[DFT (LDA)] NiPdGeSi [Pm], 1 + 1 superlattice (remark: doubtful: it includes the strain energy of another functional's geometry): ΔH_f = -0.5 eV atom⁻¹
[MACE-MPA-0 (machine-learned potential)] Pb₂Sn₂SeSTe₂ [Pm], (1,1) superlattice: ΔH_f = -0.4 eV atom⁻¹
[PET-OMAD-S (machine-learned potential)] Sn₂SiGe [P2/m], (1,1) superlattice: ΔH_f = 0.2 eV atom⁻¹
[PET-OMAD-S+D3(BJ) (machine-learned potential)] Zn₂AsBr, sheet: ΔH_f = -0.2 eV atom⁻¹
[PET-OMAD-S (machine-learned potential)] ZrSnS3Te [P2], 2 + 2 superlattice: ΔH_f = -0.6 eV atom⁻¹
[DFT-PBEsol] tetragonal BaO2 [I4/mmm]: ΔH_f = -2.0 eV atom⁻¹ [measured: formation enthalpy = -634.2 kJ/mol (298 K, Kubaschewski thermochemical tables)]
[DFT-PBE] Ba₂Cd₂BiAsF₂ [P4mm], (1,1) superlattice: ΔH_f = -1.8 eV atom⁻¹
[DFT-PBEsol] LiCuTa₂O₆ [R3̄], (2,2) superlattice: ΔH_f = -2.4 eV atom⁻¹
[PBE+D3(BJ)] calcite-type cadmium(II) carbonate (remark: doubtful: it includes the strain energy of another functional's geometry): ΔH_f = -1.4 eV atom⁻¹ [measured: formation enthalpy = -752.1 kJ/mol (powder, 298.15 K)]
[DFT-PBE] Fe₂NiPtB₄ [Pm], (1,1) superlattice (remark: doubtful: it includes the strain energy of another functional's geometry): ΔH_f = -0.2 eV atom⁻¹
[rev-vdW-DF2] Sn₂Ge₂TeSSe₂ [Pm], (2,2) superlattice: ΔH_f = -0.3 eV atom⁻¹
[DFT (LDA)] molybdenum(IV) telluride (MoTe₂), sheet: ΔH_f = -0.2 eV atom⁻¹
[PET-OMat-S (machine-learned potential)] Hf₃Zr₃AlSn [R3̄], (2,2) superlattice: ΔH_f = -0.2 eV atom⁻¹
[DFT-PBEsol] Li₂HfV [Pmmm]: ΔH_f = 0.4 eV atom⁻¹
[DFT-PBEsol] Hf₂Ti₂CN [I4̄m2], (1,1) superlattice: ΔH_f = -1.0 eV atom⁻¹
[DFT-r2SCAN] Hf₂Zn [I4/mmm]: ΔH_f = -0.2 eV atom⁻¹
[DFT-PBEsol] PrTaTe [P4/nmm]: ΔH_f = -0.5 eV atom⁻¹
[rSCAN] Ni₂GeSi [Pmn2₁] (remark: doubtful: it includes the strain energy of another functional's geometry): ΔH_f = -0.4 eV atom⁻¹
[DFT-PBE] Co₂Cu₂AlGaAs₂ [P2₁], (2,2) superlattice: ΔH_f = -0.1 eV atom⁻¹
[MACE-MPA-0 (machine-learned potential)] ScGaO₃ [P6₃/mmc]: ΔH_f = -2.8 eV atom⁻¹
[DFT-PBEsol] 2H-copper aluminum dioxide: ΔH_f = -2.1 eV atom⁻¹
[PET-OMat-S (machine-learned potential)] Ga₃SbPAs [Pmm2], (1,1) superlattice: ΔH_f = -0.3 eV atom⁻¹
[DFT-PBEsol] PbSnSTe [R3m]: ΔH_f = -0.4 eV atom⁻¹
[DFT-PBEsol] ZrWC [P3m1]: ΔH_f = -0.4 eV atom⁻¹
[r²SCAN+rVV10] TiReS₂TeSe [P3m1], (1,1) superlattice (remark: doubtful: it includes the strain energy of another functional's geometry): ΔH_f = -0.7 eV atom⁻¹
[PET-OMat-S (machine-learned potential)] RuRhCo₂ [P3m1]: ΔH_f = 0.1 eV atom⁻¹
[DFT-PBE] Co3Ir [P63/mmc]: ΔH_f = 0.0 eV atom⁻¹
[SevenNet-l3i5 (machine-learned potential)] Mg₃O₂Se [P3̄m1]: ΔH_f = -1.9 eV atom⁻¹
[DFT-PBE] SiC₃ [P4̄m2]: ΔH_f = 0.4 eV atom⁻¹
[WC] TiPtGe2 [Pmn21] (remark: doubtful: it includes the strain energy of another functional's geometry): ΔH_f = -0.5 eV atom⁻¹
[DFT (LDA)] HfVSiGe [Pmm2]: ΔH_f = -0.3 eV atom⁻¹
[DFT-PBEsol] Hg2Zn2TeSSe2 [P3m1], 3 + 3 superlattice: ΔH_f = -0.4 eV atom⁻¹